Crystal & Space group & Case & measured & Method & Remark & Result \\
\hline
TaSbO5 & Pm & W substituting for Sb, 1 in 4 & - & GGA-PBEsol & doubtful: it includes the strain energy of another functional's geometry & ΔE_sub -3.2 eV \\
fcc Co & - & - & saturation moment per atom = 1.7 μB (fcc, bulk phase value) & WC & - & net magnetization 1.6 μB per atom \\
Zr3Zn & P6_3/mmc & - & - & GGA-PBEsol & - & ΔEf -0.1 eV per atom \\
CuPt-ordered In0.5Ga0.5As & R3m & point defect Cd_Ga, 1 of 7 replaced & - & GGA-PBE & - & lattice constant a 4.229 Å; lattice parameter c 20.91 Å; average distance from the impurity site to the 4 nearest atoms 2.669 Å; relative change in volume per atom 1.082 % \\
PtCuSn2 & P-3m1 & (11-20) surface, 8.2 Å film & - & GGA-PBEsol & - & mean NN distance 2.632 Å; separation of the film's two opposite outermost atomic planes 6.130 Å; shortest interatomic distance 2.614 Å \\
PdBr2 & R-3m & two-dimensional (2D) nanosheet, 2-layer-thick film & - & rev-vdW-DF2 & - & E_vac − EF 5.7 eV \\
wurtzite ZnO & - & neutral point defect O_i, 36-atom host supercell, Zn-rich regime & - & r²SCAN & doubtful: it includes the strain energy of another functional's geometry & defect formation enthalpy ΔHf 4.8 eV \\
ordered Sc0.5In0.5N (110) surface & P4/mmm & film 6.8 angstroms in thickness & - & GGA-PBE & doubtful: it includes the strain energy of another functional's geometry & surface energy γ 0.8 J m⁻² \\
ferroelectric orthorhombic HfO2 (100) surface & - & film 10.4 angstroms in thickness & HfO2 (phase not stated): electron affinity = 2.7 eV & SCAN & - & conduction band minimum below the vacuum level 3.0 eV \\
TiO2 (001) surface & Pnma & film 13.6 angstroms in thickness & TiO2 (P42/mnm): ionisation energy = 7.36 eV (single crystal, (001) face, photoelectron spectroscopy) & r²SCAN & - & VBM depth below vacuum 6.9 eV \\
B2 NiAl & Pm-3m & (110) surface, 10.1 Å film & - & GGA-PBE & doubtful: it includes the strain energy of another functional's geometry & surface energy γ 1.5 J m⁻² \\
PdNiGeSi & Pmm2 & (110) surface, 7.1 Å film & - & r²SCAN & - & electronic DOS in a window of about ±0.2 eV centered on the Fermi energy 0.374 states/eV per atom \\
alpha-Al2O3 (0001) surface & - & film 8.7 angstroms in thickness & bulk Al2O3 (α, corundum, R-3c): band gap = 8.75 eV & HSE06@PBE & - & calculated band gap Eg 6.6 eV \\
IrCo2Ni3Al6 & I4/mmm & neutral point defect Al_Ni (14-fold site), vs. pure elements, 24 atoms/cell & - & GGA-PBE & - & defect formation enthalpy ΔHf 1.4 eV \\
Pb2SSe & R-3m & (11-20) surface, 8.5 Å film & - & HSE06@PBE & - & conduction band minimum below the vacuum level 3.3 eV \\
Mn3CuAs2 & P4mm & point defect P_As (next to 4 Cu and 5 Mn), 12.5% P substitution & - & GGA-PBEsol & - & electronic DOS in a window of about ±0.4 eV centered on the Fermi energy 0.627 states/eV per atom; spin polarization near the Fermi level -28.95 %; net spin magnetization integrated over the cell 26.26 μ_B; maximum atom-resolved spin moment 3.135 μ_B \\
MnSe & P6_3/mmc & - & - & WC & not the ground state & electronic DOS in a window of about ±0.2 eV centered on the Fermi energy 0.767 states/eV per atom; average Fermi velocity 3.860 10⁵ m/s; spin polarization near the Fermi level -6.35 %; maximum atom-resolved spin moment 3.650 μ_B \\
ordered Cd0.8Hg0.2Te (100) surface & Imm2 & film 9.4 angstroms in thickness & - & GGA-PBE & - & conduction band minimum below the vacuum level 4.1 eV \\
WGe2 (001) surface & I4/mmm & film 8.2 angstroms in thickness & - & GGA-PBEsol & - & electronic DOS in a window of about ±0.2 eV centered on the Fermi energy 0.656 states/eV per atom \\
C54 TiSi2 & Fddd & neutral Ti vacancy, 36-atom cell, Si-rich & - & r²SCAN & doubtful: it includes the strain energy of another functional's geometry & defect formation enthalpy ΔHf 2.5 eV \\
B2NP & R3m & Si substituting for P, 1 in 7 & - & LDA & - & ΔE_sub 1.8 eV \\
Nb2CN & P3m1 & - & - & GGA-PBE & - & electronic DOS in a window of about ±0.2 eV centered on the Fermi energy 0.675 states/eV per atom \\
BiSbTe3 & R3m & sheet, 1 layer & - & HSE06@PBE & - & calculated band gap Eg 1.2 eV \\
YPt5 & P6/mmm & point defect Sc_Y, 1 of 6 replaced & - & GGA-PBE & doubtful: it includes the strain energy of another functional's geometry & ΔE_sub 1.2 eV \\
BeZnO2 & P3m1 & point defect Cu_Be, 1 of 9 replaced & - & GGA-PBE & - & lattice constant a 3.017 Å; lattice parameter c 5.003 Å; average distance from the impurity site to the 4 nearest atoms 2.023 Å; relative change in volume per atom 2.865 % \\
3R-ZrCl2 & - & two-dimensional (2D) nanosheet, 3-layer-thick film & - & HSE06@PBE & - & calculated minimum direct energy gap 2.079 eV \\
MgZn2S3 & P3m1 & - & - & GGA-PBE & - & calculated maximum bandgap in the neighbourhood of the Fermi energy 2.370 eV; calculated electronic gap between occupied and empty levels 2.370 eV \\
MoGeSi & I4mm & neutral point defect Ge_Mo, vs. pure elements, 27 atoms/cell & - & MACE-MPA-0 (machine-learned potential) & - & defect formation enthalpy ΔHf 3.6 eV \\
L12 Pd3Au & Pm-3m & neutral Au vacancy, 32-atom cell & - & LDA & doubtful & electronic DOS in a window of about ±0.4 eV centered on the Fermi energy 1.186 states/eV per atom \\
LaPd5 & P6/mmm & - & - & GGA-PBEsol & - & electronic DOS in a window of about ±0.4 eV centered on the Fermi energy 0.728 states/eV per atom \\
chalcopyrite CdSnAs2 (110) surface & I-42d & film 6.5 angstroms in thickness & bulk CdSnAs2 (chalcopyrite, I-42d): band gap = 0.26 eV (298 K) & PBEsol+D3(BJ) & - & calculated band gap Eg 0.4 eV \\
InGaZnO4 & R3m & point defect Ge_Ga, 1 of 4 replaced & - & GGA-PBEsol & - & ΔE_sub 1.5 eV \\